r2SCAN+rVV10 run on tetragonal AsLu2O2SbZn2 (space group P4mm, no. 99) finished: calculated E_g (direct) = 0.983 eV
HSE06 run on monoclinic CdLi2Se2SnTe2 (space group C2, no. 5) finished: calculated E_g (direct) = 1.862 eV, hole effective mass (harmonic mean over directions) = 0.483 mₑ
B3LYP run on tetragonal CdMg2O4Zn (space group P4mm, no. 99), biaxial ε_∥ = -1.5%, (001) plane finished: calculated E_g (direct) = 3.758 eV
evGW0@r2SCAN run on Cs2POF5 (space group I4mm) finished: calculated E_g (direct) = 8.373 eV
M11 run on hexagonal ordered Ge0.5Si0.5C (space group P-6m2, no. 187), ε = +1% along [11-20], all other strain components zero finished: calculated E_g (direct) = 6.661 eV
LDA run on hexagonal FInSe (space group P6_3mc, no. 186) (remark: doubtful: the gap is so narrow that the bands may be crossed or inverted) finished: calculated E_g (direct) = 0.086 eV
HSE06 run on trigonal GeSi4Sn (space group P3m1, no. 156) (remark: doubtful) finished: calculated E_g (direct) = 0.481 eV
HSE06 run on orthorhombic MgSSeZn (space group Pmm2, no. 25) finished: calculated E_g (direct) = 3.181 eV
PBEsol run on hexagonal KO2Sc (space group P6_3/mmc, no. 194), constrained to the RbScO2 lattice finished: calculated E_g (direct) = 3.959 eV
HSE06 run on triclinic O12Pb5Sn3 (space group P1, no. 1), +1% equibiaxial strain in (001), other strain components zero finished: calculated E_g (direct) = 1.785 eV
optB86b-vdW run on tetragonal ordered In0.5Ga0.5N (space group I-42d, no. 122) finished: calculated E_g (direct) = 0.381 eV; vs experiment: In0.5Ga0.5N (alloy, wurtzite, P63mc): band gap = 1.75 eV (film, 295 K, optical absorption)
HSE12s run on Sc2O2ClI (space group P4mm) finished: calculated E_g (direct) = 3.945 eV
revPBE0 run on HgS (space group R3m) finished: calculated E_g (direct) = 1.130 eV; vs experiment: HgS (α (cinnabar, hexagonal), P3121): band gap = 2.0 eV
HSE06 run on Sn2Ge3SiN8 (space group R3m) finished: calculated E_g (direct) = 2.819 eV
DD-PBE0 run on 6H-SiC (space group P63mc), +2.4% biaxial strain in the (0001) plane finished: calculated E_g (direct) = 4.049 eV; vs experiment: unstrained SiC (3C, F-43m): smallest direct gap = 6.0 eV (298 K)
WC+SOC run on zinc-blende ZnSe (space group F-43m), +1% uniaxial strain along [110], other dimensions held finished: calculated E_g (direct) = 0.953 eV; vs experiment: unstrained ZnSe (F-43m): band gap = 2.67 eV (300 K, direct)
PBEsol run on tetragonal CsKTe (space group P4/nmm, no. 129) finished: calculated E_g (direct) = 1.988 eV
rMGGAC run on hexagonal BrHOPb (space group P6_3mc, no. 186) finished: calculated E_g (direct) = 3.799 eV
r2SCAN+D3(BJ) run on Sb2Se2Te (space group R3m), +1% uniaxial strain along [0001], other dimensions held finished: calculated E_g (direct) = 0.568 eV
PBEsol run on orthorhombic H4KPd2Rb3 (space group Amm2, no. 38), uniaxial strain ∥ [010]: -0.8% finished: calculated E_g (direct) = 1.079 eV
MN12-SX run on Al2BAs3 (space group P3m1) finished: calculated E_g (direct) = 1.198 eV
HISS run on trigonal Al2SSe3Tl2 (space group P3m1, no. 156), biaxial ε_∥ = -3%, (0001) plane finished: calculated E_g (direct) = 1.637 eV, energy difference ΔE with respect to the unstrained lattice = 17.82 meV atom⁻¹, mean biaxial stress (tension positive) = -4.407 GPa
DD-r2SCANH run on In2O3 (space group R-3), +1.5% shear strain between [11-20] and [1-100] finished: calculated E_g (direct) = 3.701 eV; vs experiment: unstrained In2O3 (Ia-3): band gap = 2.7 eV
GW (G0W0@HSE06) run on tetragonal LiNaRb2Se2 (space group P-4m2, no. 115) finished: calculated E_g (direct) = 4.279 eV
HSE06 run on antifluorite dipotassium telluride finished: calculated E_g (direct) = 2.961 eV
HSE06+D3(BJ) run on hexagonal GaSSeTl (space group P6_3mc, no. 186), biaxial ε_∥ = +3.6%, (0001) plane finished: calculated E_g (direct) = 0.406 eV, energy difference ΔE with respect to the unstrained lattice = 22.10 meV atom⁻¹, mean biaxial stress (tension positive) = 3.236 GPa
mTASK run on orthorhombic Pt4SiSn3Ti4 (space group Pmm2, no. 25), constrained to the Ti4Pt4Ge3Si lattice finished: calculated E_g (direct) = 1.363 eV
r2SCAN+SOC run on rhombohedral Cd3MgS2Se2 (space group R3m, no. 160), biaxial ε_∥ = +2%, (0001) plane finished: calculated E_g (direct) = 0.812 eV
HSE06 run on orthorhombic As3Au4PSr4 (space group Imm2, no. 44) finished: calculated E_g (direct) = 0.806 eV
HISS run on c-trihafnium tetranitride finished: calculated E_g (direct) = 2.444 eV; vs experiment: band gap = 1.8 eV (cubic Th3P4 type, nearly direct; spectroscopy combined with theory, soft X-ray spectroscopy)
TPSSh run on Cu3VSe3Te (space group R3m), on the lattice of Cu3VS3Te finished: calculated E_g (direct) = 1.786 eV
PBEsol run on zinc-blende magnesium telluride, uniaxial strain ∥ [110]: +2.4% finished: calculated E_g (direct) = 2.258 eV; vs experiment: unstrained MgTe (F-43m): band gap = 3.6 eV